TiNb3S5Se3 (P3m1, No. 156) by DFT-HSE06 (remark: doubtful: it includes the strain energy of another functional's geometry) => heat of formation -1.11 eV per atom
ordered AlP0.25As0.25Sb0.5 (I-4, No. 82) by DFT-r2SCAN => heat of formation -0.45 eV per atom
Co2Al2Si (P-3m1, No. 164) by r2SCAN+rVV10 => heat of formation -0.46 eV per atom
Cd4Zn2S3Se3 (P3m1, No. 156) by DFT-r2SCAN => heat of formation -0.80 eV per atom
Sc2Rh4Cu2B (I4/mmm, No. 139) by DFT-r2SCAN => heat of formation -0.74 eV per atom
BaPbZr2O6 (Imm2, No. 44) by rSCAN (remark: doubtful: it includes the strain energy of another functional's geometry) => heat of formation -3.21 eV per atom
NiP2 (P21/c) by SCAN (remark: doubtful: it includes the strain energy of another functional's geometry) => heat of formation -0.32 eV per atom; vs experiment: NiP2 (C2/c): formation enthalpy = -40 kcal/mol (298 K)
MgY2SiO6 (R-3, No. 148) by DFT-PBEsol => heat of formation -3.29 eV per atom
ordered GeS0.8Se0.2 (R-3m, No. 166) by vdW-DF-cx => heat of formation -0.38 eV per atom
Sc6Zn2HgAl3 (Cmmm, No. 65) by PET-OMAD-S (machine-learned potential) => heat of formation -0.45 eV per atom
LaAuGa3 (I4mm, No. 107) by DFT-r2SCAN => heat of formation -0.73 eV per atom
ordered Y3Al0.5Ga0.5N (Fm-3m, No. 225) by vdW-DF-cx => heat of formation -1.18 eV per atom
AgAuO2 (Pmmm, No. 47) by DFT (LDA) => heat of formation -0.26 eV per atom
Zr3NiCu2Al3 (P-62m, No. 189) by DFT-r2SCAN => heat of formation -0.58 eV per atom
Li5PS (P4/mmm, No. 123) by DFT-PBEsol => heat of formation -0.95 eV per atom
ZrO2 (Pnma) by r2SCAN+D3(BJ)-ATM => heat of formation -3.76 eV per atom; vs experiment: ZrO2 (phase not stated): formation enthalpy = -1097.5 kJ/mol (single crystal, 298.15 K, combustion calorimetry)
HfPd5 (Cmmm, No. 65) by SevenNet-l3i5 (machine-learned potential) => heat of formation -0.63 eV per atom
GaB3N4 (Pm, No. 6) by DFT-r2SCAN => heat of formation -0.83 eV per atom
CdSnSTe (Pmm2, No. 25) by PBEsol+D3(BJ) (remark: doubtful: it includes the strain energy of another functional's geometry) => heat of formation -0.35 eV per atom
La4Pd2Zn2BC (I4/mmm, No. 139) by DFT-HSE06 => heat of formation -0.34 eV per atom
MgPd2Cu (Fm-3m, No. 225) by optB88-vdW (remark: doubtful: it includes the strain energy of another functional's geometry) => heat of formation -0.49 eV per atom
Zr2AgSi (P4/mmm, No. 123) by DFT-HSE06 => heat of formation -0.31 eV per atom
Nb4WCN4 (P-6m2) by PET-OMat-S (machine-learned potential) => heat of formation -0.81 eV per atom
LiYSSe (R3m, No. 160) by DFT-HSE06 => heat of formation -1.99 eV per atom
NaNbO3 (P4mm) by RPA@r2SCAN => heat of formation -2.64 eV per atom; vs experiment: NaNbO3 (orthorhombic perovskite, Pbcm): formation enthalpy = -1299 kJ/mol (powder, 298 K, oxide melt solution calorimetry with thermochemical cycle)
CdMnSn (P4/nmm, No. 129) by optB86b-vdW (remark: not the ground state; doubtful: it includes the strain energy of another functional's geometry) => heat of formation 0.15 eV per atom
CaAgSb (P63mc, No. 186) by mBEEF => heat of formation -0.80 eV per atom
Mg4VO5 (I4/m, No. 87) by DFT-r2SCAN (remark: not the ground state) => heat of formation -2.80 eV per atom
BaSrB2O5 (P1, No. 1) by DFT-r2SCAN => heat of formation -3.00 eV per atom
ordered RhSn1.5Ge0.5 (Fmm2, No. 42) by PET-OMat-S (machine-learned potential) => heat of formation -0.35 eV per atom
HfVTi2N4 (Pmmm, No. 47) by r2SCAN+D3(BJ)-ATM (remark: doubtful: it includes the strain energy of another functional's geometry) => heat of formation -1.77 eV per atom
MgZr2Cu (P4mm, No. 99) by MS-B86bl => heat of formation -0.09 eV per atom